crystal	space group	system	experiment	functional	remark	result
tetragonal Cu2GeTe4Zn	I-4, tetragonal	-	-	r²SCAN	-	lowest q = 0 optical phonon frequency ν_opt (minus sign if imaginary) 56.78 cm-1
triclinic Br4H2IIn	P1, triclinic	-	-	r²SCAN+D4	-	electron effective mass m* 0.72 m_0
rhombohedral CdIn2O6Si	R3, rhombohedral	-	-	HSE06+BSE	-	BSE refractive index at 589 nm 2.123
tetragonal Au2Ge2Y	I4/mmm, tetragonal	-	-	PBEsol	-	mean density of states in a window of roughly ±0.2 eV centred on EF 0.255 states/eV per atom
Ir5Cd	P4/mmm	-	-	HSE06	-	bulk modulus 289 GPa
RbK4AuAs2	R-3m	-	-	PBEsol	without LO-TO splitting	highest phonon wavenumber at q = 0 (without LO–TO splitting) 196 cm-1
tetragonal Ba3O4Pd	I4/mmm, tetragonal	-	-	GAM	-	volume per atom 19.3 Å^3/atom
Ba3P2O2Se6	P-3m1	-	-	MACE-MPA-0+D3(BJ) (machine-learned potential)	-	volume per atom 27.2 Å^3/atom
Mo2Co3Ag	P-6m2	-	-	PBEsol	without LO-TO splitting	highest phonon wavenumber at q = 0 (without LO–TO splitting) 275 cm-1
cubic Al2CoRu	Fm-3m, cubic	-	-	optB88-vdW	-	mean density of states in a window of roughly ±0.2 eV centred on EF 0.532 states/eV per atom; average Fermi velocity 4.846 10⁵ m/s
HfSn2S6	R-3	-	-	vdW-DF3-opt2	-	electron effective mass m* 0.48 m_0
M'-YTaO4	P2/c	-0.5% biaxial strain in the (010) plane	unstrained YTaO4 (P2/c): volume = 12.21 Å³/atom (diffraction)	r²SCAN+SOC	-	volume per atom 12.2 Å^3/atom